[r2SCAN+U] Bi7 Cr1 Cu16 O32 (space group C2): volume = 11 Å³ per atom
[r²SCAN] α-GaPO4 (space group P3121): volume = 13 Å³ per atom; vs expt.: volume 12.74 Å³/atom (293 K, diffraction)
[r²SCAN] Ag5 Pd3 (space group R-3m): volume = 16 Å³ per atom
[r²SCAN] Fe4 Ni3 (space group I4/mmm): volume = 11 Å³ per atom
[r²SCAN] Nb1 Pd3 Ta2 (space group Pmma): volume = 16 Å³ per atom
[r²SCAN] Cu3 Li4 Ni3 O16 Te2 (space group Cm): volume = 10 Å³ per atom
[r²SCAN] Ti2NiB2 (space group P4/mbm): volume = 10 Å³ per atom
[r²SCAN] C1 Dy1 Mn2 Si1 (space group Cmcm): volume = 14 Å³ per atom
[r2SCAN+rVV10] Cd2 Li5 Sr3 (space group Cmmm): volume = 31 Å³ per atom
[r²SCAN] B6 F2 O11 Sr3 (space group P2₁): volume = 11 Å³ per atom; vs expt.: volume 11.08 Å³/atom (293 K, diffraction)
[r²SCAN] As1 N1 V3 (space group Cmcm): volume = 12 Å³ per atom
[r²SCAN] CaZn2F6 (space group P-31m): volume = 13 Å³ per atom
[r²SCAN] C1 Hf5 Mg3 (space group P6₃/mcm), no spin: volume = 20 Å³ per atom
[r²SCAN] Na1 Rh2 Sn1 (space group P6₃/mmc), no spin: volume = 23 Å³ per atom
[r²SCAN] perovskite PrScO₃: volume = 13 Å³ per atom; vs expt.: volume 13.01 Å³/atom (298 K, diffraction)
[r²SCAN] AlAsO4 (space group I-4): volume = 16 Å³ per atom; vs expt.: AlAsO4 (P3121): volume 13.63 Å³/atom (293 K, diffraction)
[r2SCAN+U] Ce1 Mn1 O4 Rb2 (space group P2/m): volume = 17 Å³ per atom
[r²SCAN] Sc3Se4 (space group C2/m): volume = 23 Å³ per atom
[r2SCAN+rVV10] Bi-I: volume = 36 Å³ per atom; vs expt.: volume 34.99 Å³/atom (4 K, diffraction)
[r2SCAN+rVV10] Ag1 Al1 Se4 Zn2 (space group I-42m): volume = 23 Å³ per atom
[r²SCAN] Ni5 P2 Sr1 (space group Immm): volume = 14 Å³ per atom
[r²SCAN] Y5Sn3 (space group P63/mcm): volume = 29 Å³ per atom; vs expt.: volume 28.03 Å³/atom (diffraction)
[r2SCAN+rVV10] chalcopyrite CdGeP₂: volume = 22 Å³ per atom; vs expt.: volume 22.15 Å³/atom (diffraction)
[r2SCANh] As1 Se15 Zn16 (space group Cm): volume = 23 Å³ per atom